First-principles data

compound & space group & system & functional & result & measured \\
\hline
monoclinic C5H14ClN3 & P21/c & external pressure of 2 GPa & HSE06+D3 & unit-cell parameter a 6.776 angstrom; lattice parameter b 12.22 angstrom; c-axis length 9.670 angstrom; ρ_calc 1.420 g/cm³; average nearest-neighbor distance 1.156 angstrom; distance from chlorine to the closest atom in its first coordination shell 2.112 angstrom & C5H14ClN3 (P21/c): a = 6.969 Å (120 K, X-ray diffraction, on the paper's own axes) \\
trigonal BaTiRuO6 & P312 & - & r2SCAN & unit-cell parameter a 5.191 angstrom; c-axis length 5.686 angstrom; ρ_calc 4.783 g/cm³; average nearest-neighbor distance 2.006 angstrom & - \\
monoclinic KCdFBrCl & Pm & Pm-type order, 57% pairs of dissimilar atoms & r2SCAN & unit-cell parameter a 7.443 angstrom; lattice parameter b 4.045 angstrom; c-axis length 9.734 angstrom; ρ_calc 3.487 g/cm³; average nearest-neighbor distance 2.456 angstrom & - \\
rhombohedral LaClAt2 & R3m & - & HSE06+D3 & unit-cell parameter a 4.869 angstrom; c-axis length 23.41 angstrom; ρ_calc 6.162 g/cm³; average nearest-neighbor distance 3.184 angstrom; distance from chlorine to the closest atom in its first coordination shell 2.811 angstrom; longest Cl bond length in the first coordination shell 2.811 angstrom & - \\
trigonal magnesium orthosilicate (Mg2SiO4) & P-3m1 & -2.4% (0001) biaxial strain & HSE06 & unit-cell parameter a 5.799 angstrom; c-axis length 4.817 angstrom; ρ_calc 3.331 g/cm³; average nearest-neighbor distance 1.756 angstrom; distance from silicon to the closest atom in its first coordination shell 1.613 angstrom; longest Si bond length in the first coordination shell 1.648 angstrom & unstrained Mg2SiO4 (forsterite, Pnma): density = 3.22 g/cm³ (theoretical density) \\
monoclinic SnPt3Te8 & P2/m & -4.5% (010) biaxial strain & r2SCAN & unit-cell parameter a 6.731 angstrom; lattice parameter b 4.169 angstrom; c-axis length 11.15 angstrom; ρ_calc 9.156 g/cm³; average nearest-neighbor distance 2.694 angstrom; distance from tin to the closest atom in its first coordination shell 2.835 angstrom & - \\
monoclinic iridium monosilicide (IrSi) & P21/c & -2.4% (001) biaxial strain & r2SCAN & unit-cell parameter a 4.494 angstrom; lattice parameter b 4.428 angstrom; c-axis length 5.871 angstrom; ρ_calc 13.50 g/cm³; average nearest-neighbor distance 2.388 angstrom; distance from iridium to the closest atom in its first coordination shell 2.388 angstrom & unstrained IrSi (MnP type, Pnma): density = 13.067 g/cm³ (X-ray density) \\
In4GaP4Bi & R3m & -1% biaxial strain in the (0001) plane & r2SCAN & unit-cell parameter a 4.170 angstrom; c-axis length 52.80 angstrom; ρ_calc 5.401 g/cm³; average nearest-neighbor distance 2.530 angstrom; distance from phosphorus to the closest atom in its first coordination shell 2.371 angstrom; longest P bond length in the first coordination shell 2.572 angstrom & - \\
orthorhombic uranium(V,VI) oxide (U3O8) & Cmmm & +0.75% (010) biaxial strain & PBEsol & unit-cell parameter a 6.986 angstrom; lattice parameter b 11.43 angstrom; c-axis length 4.156 angstrom; ρ_calc 8.425 g/cm³; average nearest-neighbor distance 2.095 angstrom; distance from uranium to the closest atom in its first coordination shell 2.078 angstrom & unstrained U3O8 (orthorhombic, Amm2): density = 8.3 g/cm³ (293 K) \\
monoclinic RuBi2 & C2/m & - & r2SCAN & unit-cell parameter a 13.56 angstrom; lattice parameter b 3.941 angstrom; c-axis length 6.159 angstrom; ρ_calc 11.03 g/cm³; average nearest-neighbor distance 2.742 angstrom; conventional unit cell angle β 108.3 ° & - \\
tetragonal Pt4NiCu5 & P4/mmm & +2% (001) biaxial strain & r2SCAN & unit-cell parameter a 2.803 angstrom; c-axis length 16.62 angstrom; ρ_calc 14.70 g/cm³; average nearest-neighbor distance 2.568 angstrom; distance from copper to the closest atom in its first coordination shell 2.433 angstrom; longest Cu bond length in the first coordination shell 2.822 angstrom & - \\
cubic Sr6AlInO2 & Fm-3m & - & r2SCAN & unit-cell parameter a 10.38 angstrom; ρ_calc 4.156 g/cm³; average nearest-neighbor distance 2.810 angstrom; distance from oxygen to the closest atom in its first coordination shell 2.595 angstrom; longest O bond length in the first coordination shell 2.595 angstrom & - \\